First-principles data

When GeO2 (P42/mnm) is measured, the thermal conductivity is 52.9 W/(m K) (film, 1100 nm, along c, 300 K, time-domain thermoreflectance). With DFT-PBEsol, we obtain for GeO2 (Pnma) (remark: doubtful: two programs disagree under PBEsol) a lattice thermal conductivity at room temperature, averaged over x, y and z of 11.93 W/mK and an orientation-averaged phonon thermal conductivity at room temperature for isotopically pure material of 12.12 W/mK. Calculations on zincblende MgSe with DFT-PBEsol yield a lattice thermal conductivity at room temperature, averaged over x, y and z of 18.41 W/mK and an orientation-averaged phonon thermal conductivity at room temperature for isotopically pure material of 19.69 W/mK. Calculations on NaSr4B3N6 (Im-3m) with PET-OMat-S (machine-learned potential) yield a lattice thermal conductivity at room temperature, averaged over x, y and z of 3.031 W/mK and an orientation-averaged phonon thermal conductivity at room temperature for isotopically pure material of 3.037 W/mK. Experimentally, unstrained TiCoSb (F-43m) has a thermal conductivity of 24 W/(m K) (polycrystal, 300 K, measured total). With PET-OMAD-S (machine-learned potential), we obtain for half-Heusler TiCoSb (F-43m) (-1% uniaxial strain along [110]) a lattice thermal conductivity at room temperature, averaged over x, y and z of 18.62 W/mK and an orientation-averaged phonon thermal conductivity at room temperature for isotopically pure material of 18.96 W/mK. With PET-MAD-S 1.6 (machine-learned potential), we obtain for AlB$_{2}$N$_{3}$ (I$\bar{4}$m2, tetragonal) a lattice thermal conductivity at room temperature, averaged over x, y and z of 197.8 W/mK, a κ$_{lat}$ ⊥ c at room temperature of 229.5 W/mK and an orientation-averaged phonon thermal conductivity at room temperature for isotopically pure material of 212.4 W/mK. Calculations on ordered Mg$_{0.5}$Cd$_{0.5}$S (R3m, rhombohedral) (P = 1.5 GPa) with PET-MAD-S 1.6+D3(BJ) (machine-learned potential) yield a lattice thermal conductivity at room temperature, averaged over x, y and z of 11.11 W/mK, a κ$_{lat}$ ⊥ c at room temperature of 12.52 W/mK, a lattice thermal conductivity parallel to c (300 K) of 8.295 W/mK and an orientation-averaged phonon thermal conductivity at room temperature for isotopically pure material of 11.48 W/mK. Measurements on ZnO (P63mc) find a thermal conductivity of 54 W/(m K) (300 K, handbook value). With DFT-r2SCAN, we obtain for B3 ZnO a lattice thermal conductivity at room temperature, averaged over x, y and z of 54.10 W/mK. With PET-OMat-S (machine-learned potential), we obtain for Ge3Sn4 (R3m) (remark: metallic, and in good metals electrons carry most of the heat; the lattice part leaves out scattering by electrons, so may be too high) a lattice thermal conductivity at room temperature, averaged over x, y and z of 7.959 W/mK, a κ$_{lat}$ ⊥ c at room temperature of 9.140 W/mK, a lattice thermal conductivity parallel to c (300 K) of 5.595 W/mK and an orientation-averaged phonon thermal conductivity at room temperature for isotopically pure material of 8.360 W/mK. In experiments on BN (F-43m), the thermal conductivity is 6 W/(cm K) (cubic, 300 K). Calculations on BN (F-43m) with r²SCAN+rVV10 yield a lattice thermal conductivity at room temperature, averaged over x, y and z of 833.4 W/mK and an orientation-averaged phonon thermal conductivity at room temperature for isotopically pure material of 1828 W/mK. Measurements on unstrained Se (P3121) find a thermal conductivity of 2.04 W/(m K) (300 K). Measurements on unstrained Se (gray (trigonal), P3121) find a thermal conductivity of 4.52 W/(m K) (along c, 298 K). Measurements on unstrained Se (gray, P3121) find a thermal conductivity of 1.31 W/(m K) (in the basal plane, 300 K). Calculations on trigonal Se ((10$\bar{1}$0) biaxial strain, ε = -3%) with PET-OMat-S+D3(BJ) (machine-learned potential) yield a lattice thermal conductivity at room temperature, averaged over x, y and z of 2.802 W/mK, a κ$_{lat}$ ⊥ c at room temperature of 2.022 W/mK, a lattice thermal conductivity parallel to c (300 K) of 4.361 W/mK and an orientation-averaged phonon thermal conductivity at room temperature for isotopically pure material of 2.849 W/mK. Measurements on unstrained FeS2 (pyrite, Pa-3) find a thermal conductivity of 37.9 W/(m K) (273 K). With PET-OMat-S (machine-learned potential), we obtain for marcasite FeS$_{2}$ ((001) biaxial strain, ε = +0.75%) a lattice thermal conductivity at room temperature, averaged over x, y and z of 53.64 W/mK and an orientation-averaged phonon thermal conductivity at room temperature for isotopically pure material of 57.95 W/mK. With DFT-r2SCAN, we obtain for Hg$_{2}$CdS$_{3}$ (Imm2, orthorhombic) (remark: doubtful: two programs disagree under PBEsol) a lattice thermal conductivity at room temperature, averaged over x, y and z of 0.913 W/mK and an orientation-averaged phonon thermal conductivity at room temperature for isotopically pure material of 0.918 W/mK.